Computed values

crystal	symmetry	system	observed	theory	remark	result
B4PAsSb2	I-42m	+3% biaxial strain parallel to (001)	-	PBEsol	-	elastic strain energy 20.89 meV per atom; direction-averaged in-plane stress σ_ip (positive for tension) 7.085 GPa
K2LiIrCl6	I4/m	-	-	r2SCAN	doubtful	electron effective mass m* 1.23 mₑ
SrMg3O4	Pm-3m	-	-	MACE-MPA-0 (machine-learned potential)	-	ΔE_f -2.50 eV atom⁻¹
Zr2PtS6	P-3m1	-	-	HSE06+D3	without LO-TO splitting	maximum zone-center phonon frequency (no LO-TO splitting) 374 cm-1
Sc3ZrN4	Cmmm	-	-	PBEsol	-	EPC constant λ 0.275; electron mean free path (EMFP) at 300 K 16.45 nm
fluorite CdF2	Fm-3m	-	smallest direct gap 8.7 eV	rSCAN	-	calculated minimum direct band gap 4.226 eV
Ta2WMoC4	Amm2	-	-	PET-OMat-S (machine-learned potential)	without LO-TO splitting	maximum zone-center phonon frequency (no LO-TO splitting) 659 cm-1
RbLi2ScAs2	P-3m1	-	-	MACE-MPA-0 (machine-learned potential)	-	ΔE_f -0.81 eV atom⁻¹
SnPbSi2O8	Cmmm	keeping the SnGeSi2O8 lattice	-	HSE06	-	calculated minimum direct band gap 4.163 eV
Bi3SbSeTe5	Cm	-	-	r²SCAN+D3(BJ)	-	mean bond length at the Sb site for 6-fold coordination 3.055 Å; mean bond length at the Bi site for 6-fold coordination 3.110 Å
SrBiSbSnO6	R3	-	-	PBEsol	doubtful	static dielectric constant κ 37.2
cubic Laves phase NbCr2	-	+0.5% biaxial strain parallel to (001)	-	MACE-MPA-0 (machine-learned potential)	-	wavenumber of the lowest-lying optical phonon at the Brillouin zone centre (negative if imaginary) 144.8 cm-1
YSc2GaN4	Pm	-	-	GW (G0W0@PBEsol)	-	calculated E_g 2.51 eV
ZrWMoN2	Cc	-	-	PBEsol	-	ΔE_f -0.80 eV atom⁻¹
BeCaSnSiP4	I-4	-	-	PET-MAD-S 1.6 (machine-learned potential)	-	compression modulus 65 GPa
Mg2Y2LuIn	P-3m1	-	-	MACE-MPA-0 (machine-learned potential)	-	mean atomic volume 26.5 Å^3/atom
Al6As5Sb	P-4m2	-	-	r2SCAN	-	mean atomic volume 23.9 Å^3/atom
Sr3In2As4	C2/m	-	-	PBEsol	-	ΔE_f -0.80 eV atom⁻¹
SiO2	I-4	-	SiO2 (P3121): volume 12.58 Å³/atom (diffraction)	HSE06	-	mean atomic volume 16.3 Å^3/atom
K3Ta2SbO9	P-3m1	-	-	MACE-MPA-0 (machine-learned potential)	-	G_VRH 111.9 GPa; modulus of elasticity (Hill average) 273.2 GPa; elastic constant C11 305.1 GPa; elastic constant C12 82.72 GPa; elastic constant C13 99.33 GPa; elastic constant C33 292.4 GPa
Ga3Al2N4P	R3m	-0.5% biaxial strain parallel to (10-10)	-	PET-OMAD-S (machine-learned potential)	-	elastic strain energy 0.543 meV per atom; direction-averaged in-plane stress σ_ip (positive for tension) -1.441 GPa
Mg2Ni3As	R-3m	-	-	MS-PBEl	-	mean atomic volume 13.5 Å^3/atom
MgZn5S5Se	P3m1	-	-	PBEsol+D3	-	calculated E_g 1.81 eV
inverse spinel Fe3O4	-	+1.5% [001] uniaxial strain	unstrained Fe3O4 (Fd-3m): ordered moment 3.7 μB (powder, for Fe, 298 K, B (octahedral) site, room temperature uncertain)	PBEsol	-	mean density of states in a window of roughly ±0.4 eV centred on E_F 0.863 states/eV per atom; spin polarization near the Fermi level -93.76 %; largest on-site spin moment 3.156 μB